At the r2SCAN meta-GGA level, CoPt2Pd2 intermetallic (space group #139) shows a volume per atom of 14 Å3/atom. At the BEEF-vdW level, a neutral C-on-Ti antisite in TiNbCAs (space group #164) (32-atom supercell) shows a density of states N(E) averaged over approximately E_F ± 0.4 eV of 0.415 states/eV per atom. According to DFT (PBEsol), the neutral Co self-interstitial in PbCo2F6 (lead cobalt fluoride) (space group #162) (relative to the pure elements, supercell of 27 atoms) (remark: doubtful: two programs disagree under PBEsol) has a formation energy E_f of 3.1 eV. According to r2SCAN+rVV10, As substituting for Te (site 3 of 4) in MgCd5Se2Te4 (space group P3m1) (1 in 12) has a calculated widest DOS gap near the Fermi level E_F of 0.765 eV and a calculated energy gap between occupied and unoccupied states of 0.000 eV. At the HSE06 hybrid DFT level, substitutional N on the O site (site 5 of 5) in clinohedrite (CaH2ZnSiO5) (1/20 substitution) shows a calculated energy gap between occupied and unoccupied states of 2.653 eV, a total magnetic moment per cell of 1 μ_B and a max. atomic spin moment m_s of 0.596 μ_B. According to HISS, Cd2Hg2SSe3 (space group #6) has a calculated widest DOS gap near the Fermi level E_F of 0.991 eV and a calculated energy gap between occupied and unoccupied states of 0.991 eV. According to MACE-MPA-0 (machine-learned potential), Ru substituting for Co in FeCoNiGa (space group I-4m2) (1 in 8) has a substitutional energy of 0.3 eV. At the DFT (PBEsol) level, the neutral Bi self-interstitial in Ba3Bi4O12 (barium bismuth oxide) (space group #204) (38-atom supercell) shows a greatest distance moved by any host atom of 2.578 Å. At the HSE06 hybrid DFT level, Mg3SeTe2 (space group Cc) shows a formation energy from the elements of -1.2 eV atom⁻¹. At the DFT (PBEsol) level, hollandite-type MnO2 (remark: not the ground state) shows a max. atomic spin moment m_s of 2.550 μ_B. In the lab, MnO2 (P42/mnm) shows an ordered moment of 2.34 μB (for Mn). According to DFT (PBEsol), a (1 0 0) slab of HfRhPtIn intermetallic (space group #119) (6.3 Å slab) has an E_surf of 1.9 J/m². According to HSE06 hybrid DFT, K3InBr4 (potassium indium bromide) (space group #139) has a calculated widest DOS gap near the Fermi level E_F of 3.194 eV and a calculated energy gap between occupied and unoccupied states of 3.194 eV. At the PET-OMAD-S (machine-learned potential) level, SrCaIr4In4 (space group Cmmm) shows a formation energy from the elements of -0.2 eV atom⁻¹. At the DFT (PBEsol) level, a (0 0 1) slab of Na4InBr5 (sodium indium bromide) (space group #87) (12.2 Å slab) shows an electron affinity of 1.8 eV. According to rMS-RPBEl, HfZr2N3 (hafnium zirconium nitride) (space group #11) has a density of states N(E) averaged over approximately E_F ± 0.4 eV of 0.311 states/eV per atom. At the r2SCAN meta-GGA level, the (100) surface of RbAu2PSe4 (space group I222) (12.8 Å film) shows an electron affinity of 3.2 eV.